We ran r2SCAN on LiErTa in P63/mmc (remark: doubtful) and found that its volume per atom is 21 Å³ per atom. We ran GFN1-xTB (tight binding) on ordered Sn0.25Ge0.75 in P-6m2, #187 and found that its volume per atom is 26 Å³ per atom. When AuGaH4 in Cmmm, #65 is calculated with PBE+D3(BJ), the volume per atom is 11 Å³ per atom. We ran PBEsol on Cd3SSe2 in Immm, #71 and found that its volume per atom is 21 Å³ per atom. When K2AuMnCl6 in P-3m1, #164 is calculated with PBE, the volume per atom is 27 Å³ per atom. We ran PBE on Er3Mn4Al4 in Immm, #71 and found that its volume per atom is 18 Å³ per atom. When Pb3CdSn2S6 in Cmmm, #65 is calculated with r2SCAN, the volume per atom is 25 Å³ per atom. When InAuS3 in C2/c is calculated with PET-MAD-S 1.6+D3(BJ) (machine-learned potential), the volume per atom is 22 Å³ per atom. Experimentally, unstrained CuSe (P63/mmc) has a volume of 19.31 Å³/atom (diffraction). When copper(II) selenide (CuSe) in Cmcm, #63 (+0.75% uniaxial strain along [001]) is calculated with PBE, the volume per atom is 20 Å³ per atom. When BaSrBi4O12 in P2/m, #10 is calculated with MACE-MPA-0 (machine-learned potential), the volume per atom is 18 Å³ per atom. Experiment gives unstrained AgCrSe2 (R3m) a volume of 20.66 Å³/atom (4 K, diffraction). We ran PET-OMat-S (machine-learned potential) on silver chromium diselenide (AgCrSe2) in R3m, #160 (-3% biaxial strain in the (11-20) plane) and found that its volume per atom is 21 Å³ per atom. We ran PBEsol on BaPd2PGe in P4mm, #99 and found that its volume per atom is 20 Å³ per atom.